First-principles data

Calculations on Y2ZrAl6 [P6/mmm] (on the lattice of Sc2ZrAl6) with r²SCAN yield a ρ_ph(300 K) in the ab plane of 26.34 uOhm cm, a phonon-limited resistivity along the c axis at 300 K of 6.019 uOhm cm, an electron-phonon coupling strength λ of 0.211 and an electron mean free path λ (300 K) of 13.96 nm.
Calculations on NiCu2Al3 [P-3m1] with DFT-LDA yield an atomic volume of 12.0 A^3/atom.
As measured, unstrained Ru (P63/mmc) has a volume of 13.57 Å³/atom (diffraction). With rev-vdW-DF2, we obtain for hcp Ru [P63/mmc] (+2% uniaxial strain along [1-100]) an atomic volume of 13.9 A^3/atom.
With r²SCAN, we obtain for orthorhombic InAl₂P₂N [Imm2, No. 44] an atomic volume of 18.3 A^3/atom.
With optB88-vdW, we obtain for LaRu2Si2N [I4/mmm] (+3% uniaxial strain along [110], other dimensions held) a D(E) averaged from about 0.2 eV below to about 0.2 eV above E_F of 0.256 states/eV per atom, an E_strain of 11.00 meV per atom and an applied uniaxial stress (σ > 0 for tension) of 7.053 GPa.
With GGA-PBEsol, we obtain for tetragonal magnesium beryllium selenide MgBeSe₂ [I4̄2d, No. 122] a static dielectric constant of 8.1.
With rVV10, we obtain for orthorhombic Al₃VO₄Cl₄ [Fmm2, No. 42] an E_form of -2.41 eV per atom.
With HSE, we obtain for Cs2Al2As2S [C2/m] (at 4 GPa) a lowest zone-center optical phonon frequency (negative if imaginary) of 57.35 1/cm.